Q: What does PBE0 give for As4Ga5P (space group I-4) (-0.75% (001) biaxial strain)?
A: The calculated Eg^dir is 1.976 eV.
Measurements on unstrained As4Ga5P (alloy, F-43m) find a band gap of 1.62 eV (300 K).

Q: What does PBEsol give for Al2NbO8Ta (space group Immm)?
A: The calculated Eg^dir is 1.568 eV.

Task: estimate the GW (G0W0@PBE) result for CdZn2Se3 (space group P3m1) (remark: doubtful: differences from other cells or methods may come from unequal k-meshes, smearings or other settings).
Answer: calculated Eg^dir 1.445 eV

Q: What does LDA give for InRb2ScSe4 (space group I-42m)?
A: The calculated Eg^dir is 2.263 eV.

Task: estimate the rSCAN result for AlAs3Ga4P2 (space group R3m) (-1.5% (0001) biaxial strain).
Answer: calculated Eg^dir 1.486 eV

Task: estimate the HSE06@PBE result for BaO6SrZr2 (space group P4/mmm) (under an applied pressure of 6 GPa).
Answer: calculated Eg^dir 5.474 eV

Task: estimate the r2SCAN result for ScLuF6 (space group P2/m).
Answer: calculated Eg^dir 5.431 eV

Task: estimate the PBE result for anatase-type O2Zr.
Answer: calculated Eg^dir 4.128 eV
Experimentally, O2Zr (monoclinic, P21/c) has a smallest direct gap of 5.3 eV (electron energy loss spectroscopy).

Task: estimate the r²SCAN+rVV10 result for BiFTe (space group P6_3mc).
Answer: calculated Eg^dir 1.650 eV

Q: What does rev-vdW-DF2 give for Bi2OTe2 (space group P4/nmm)?
A: The calculated Eg^dir is 0.678 eV.

Q: What does LDA give for Ge4S2SeTe (space group Pm) (+3% biaxial strain in the (001) plane)?
A: The calculated Eg^dir is 0.475 eV.

Q: What does PBE+SOC give for Se (space group P3121) (remark: doubtful: it relaxed to a cell whose proportions differ from the given one's by over 8%)?
A: The calculated Eg^dir is 1.127 eV.
In experiments on Se (P3121), the smallest direct gap is 1.95 eV (at an unstated temperature).